DFT results

InOCl (Pmmn); vdW-DF-cx; density: 4.58 g/cm^3; energy relative to the most stable decomposition products: -4 meV per atom; vs measured: density 4.64 g/cm³
zinc-blende beryllium sulfide (F-43m); HSE06; calculated minimum vertical gap between the valence and conduction bands: 6.80 eV
trigonal Ca2O(OH)2 (P-3m1), (0001) facet; r2SCAN+rVV10; ionization energy: 4.5 eV
TbGaI (P-3m1); vdW-DF3-opt2; density: 6.93 g/cm^3; energy relative to the most stable decomposition products: -71 meV per atom; D(EF): 0.23 per eV per atom
4H-SiC crystal grown in hydrogen (10^−1 bar, 1350 °C, anion share 0.6) with Al incorporated at 10^18.1 cm⁻³; our DFT code (r2SCAN) (remark: hydrogen from H2 or its compound with the anion, whichever gives it the lower chemical potential); common logarithm of the number of holes per cubic centimeter: 17.52; supersaturation Δμ: -0.903 eV
tetragonal LuYO2Cl2 (P4mm); r2SCAN+rVV10; V/N: 16 Å³/atom
FePdSb (P4/nmm); r2SCAN; density: 9.17 g/cm^3; energy relative to the most stable decomposition products: 140 meV per atom; E_coh: 3.92 eV atom⁻¹; D(EF): 0.68 per eV per atom
MoS2:Nb ([Nb] = 10^15.7 cm⁻³, growth temperature 675 °C, anion share 1); VASP (PBEsol with hybrid band edges); common logarithm of the number of holes per cubic centimeter: 15.52; log10 of the solubility limit in cm⁻³: 20.29; supersaturation Δμ: -1.39 eV
orthorhombic Bi2O2S (bismuth oxysulfide) (Pnnm); r2SCAN; density: 8.87 g/cm^3; energy relative to the most stable decomposition products: -29 meV per atom; E_coh: 3.68 eV atom⁻¹
orthorhombic YMgNi (Cmcm); PBE; magnetic moment: 0.0 μB per atom
orthorhombic SrPt (Cmcm); PBE; calculated band-gap energy: 0.0 eV
rhombohedral KScCu2Sn2 (R-3m), (0001) facet; r2SCAN; γ_surf: 0.4 J m-2
K3Cu3Sb2 (R-3m); HSE06; calculated minimum vertical gap between the valence and conduction bands: 1.82 eV
tetragonal TlPb2O2Br (P4/nmm); DD-r2SCANH with spin-orbit coupling; calculated band-gap energy: 1.7 eV
tetragonal Ni2Rh2Pt (I4/mmm); r2SCAN; density: 13.29 g/cm^3; energy relative to the most stable decomposition products: 39 meV per atom; E_coh: 5.20 eV atom⁻¹; D(EF): 1.00 per eV per atom
hexagonal NaF (sodium fluoride) (P6_3/mmc); r2SCAN; V/N: 12 Å³/atom; vs measured: NaF (Fm-3m): volume 12.44 Å³/atom (303 K, diffraction)
tetragonal SrScSb (P4/nmm); r2SCAN+rVV10; formation energy per atom: -1.0 eV atom⁻¹
tetragonal BaSrTi2O6 (BST50) (I4mm); r2SCAN; density: 5.56 g/cm^3; energy relative to the most stable decomposition products: 8 meV per atom; E_coh: 6.45 eV atom⁻¹
LiI·H2O (Imma); r2SCAN; magnetic moment: 0.0 μB per atom
Li2PbF6 (P-31m), (10-10) surface; r2SCAN+rVV10; ionization energy calculated with the slab's functional: 9.36 eV; electron affinity (EA) from the exchange-correlation functional used for the slab: 5.44 eV
cubic ScTe (scandium monotelluride) (Fm-3m); r2SCAN+rVV10; V/N: 25 Å³/atom; vs measured: ScTe (P63/mmc): volume 24.71 Å³/atom (293 K, diffraction)
rhombohedral ScTi10As12 (R3m); r2SCAN; V/N: 18 Å³/atom
tetragonal LaTiRh (P4/nmm); r2SCAN; magnetic moment: 0.0 μB per atom
tetragonal LaTcSi (P4/nmm); r2SCAN; V/N: 22 Å³/atom